Computed values

UTc3C (space group Pm-3m) by r²SCAN (remark: the magnetic order is undecided) => total magnetic moment per atom 0.02 μB/atom
RbClO4 (space group I41/amd) by PBE0 => average volume per atom 17.2 Å³ per atom [measured: RbClO4 (Pnma): volume = 16.82 Å³/atom (diffraction)]